Simulation summary

Q: What does WC give for PbHgSSe in P2/m?
A: The density of states within about 0.2 eV of the Fermi level is 0.265 states/eV per atom.

Task: estimate the r²SCAN result for K2LiScBr6 in I4/m, No. 87 (under biaxial strain of -0.75% in the (001) plane).
Answer: calculated band gap 3.6 eV

Q: What does BEEF-vdW give for Ta3As2 in P4/m?
A: The formation energy is -0.3 eV per atom.

Q: What does OFR2 give for Li2PdAl in F-43m, No. 216?
A: The density of states within about 0.2 eV of the Fermi level is 0.368 states/eV per atom and the mean Fermi velocity is 8.519 10⁵ m/s.

Task: estimate the PET-OMat-S (machine-learned potential) result for Fe4Cd3Ge in P4/mmm, No. 123.
Answer: volume 15 Å³ per atom

Measurements on MnB2 (P6/mmm) find a volume of 7.93 Å³/atom (diffraction).
Task: estimate the r²SCAN result for manganese diboride in P6/mmm, No. 191 (remark: not the ground state; doubtful).
Answer: volume 8 Å³ per atom

Q: What does r²SCAN give for ordered Ir2Te1.25S1.75 in P1, No. 1 (remark: doubtful: the gap is so narrow that the bands may be crossed or inverted)?
A: The calculated smallest direct gap is 0.084 eV.

Q: What does r²SCAN give for Ta5Hf2 in I4/mmm?
A: The volume is 19 Å³ per atom.

Q: What does PBEsol give for BaVCoP2 in I-4m2 (at 6 GPa)?
A: The magnetic moment is 0.1 μB per atom.

Task: estimate the B3LYP result for LaScAl2O6 in P4/mmm, No. 123 (under +2.25% shear between [100] and [001]).
Answer: calculated band gap 3.7 eV

Task: estimate the PBEsol result for InSnO3 in P-31m.
Answer: bulk modulus 86 GPa

Q: What does r²SCAN give for Ba3In2Ge4 in C2/m, No. 12?
A: The volume is 29 Å³ per atom.

Task: estimate the GAM result for HgHF in P4/nmm, No. 129.
Answer: volume 14 Å³ per atom

Q: What does mBJ give for LiAgTlAlS4 in I-4?
A: The electron effective mass is 0.51 electron masses.

Task: estimate the TM result for a sheet of AmOBr (remark: doubtful).
Answer: density of states within about 0.2 eV of the Fermi level 1.348 states/eV per atom and spin polarisation near the Fermi level 100 %

Q: What does HSE06 give for La4PtNi2Pd in Pmm2?
A: The density of states within about 0.2 eV of the Fermi level is 0.624 states/eV per atom.

Q: What does LDA give for Ag2HgSiSe3Te in Cm, No. 8 (under biaxial strain of +0.75% in the (010) plane)?
A: The density of states within about 0.2 eV of the Fermi level is 0.063 states/eV per atom.

Task: estimate the optB86b-vdW result for Ta2Se3 in P21/m, No. 11 ((001) biaxial strain, ε_∥ = +3%, ε_⊥ = 0).
Answer: density of states within about 0.2 eV of the Fermi level 0.471 states/eV per atom

Q: What does PBEsol+DMFT give for ordered Ti2Mo0.5W0.5Ni in P4/mmm, No. 123?
A: The largest lasting moment of a d shell in the paramagnet is 0.104 μB, the largest instantaneous moment of a d shell is 1.740 μB and the mass enhancement of the quasiparticles is 1.163.

Q: What does r²SCAN give for MnFe2PtPd2 in P2/m, No. 10 (remark: not the ground state)?
A: The density of states within about 0.2 eV of the Fermi level is 0.530 states/eV per atom, the spin polarisation near the Fermi level is -46.72 % and the largest spin moment on one atom is 3.918 μB.

Q: What does PET-OMat-S (machine-learned potential) give for V5Ru4Ni in P4/mmm, No. 123?
A: The volume is 13 Å³ per atom.

Task: estimate the r²SCAN+D3(BJ) result for ZrTiSnS6 in R3, No. 146 (under biaxial strain of -1% in the (0001) plane).
Answer: calculated band gap 0.7 eV

Task: estimate the PET-OMat-S (machine-learned potential) result for Mn8Cr in I4/mmm.
Answer: lowest optical phonon at the zone centre (negative if imaginary) -94.79 cm⁻¹

Task: estimate the PBEsol result for Gd3TiO in P-4m2 (remark: doubtful).
Answer: volume 21 Å³ per atom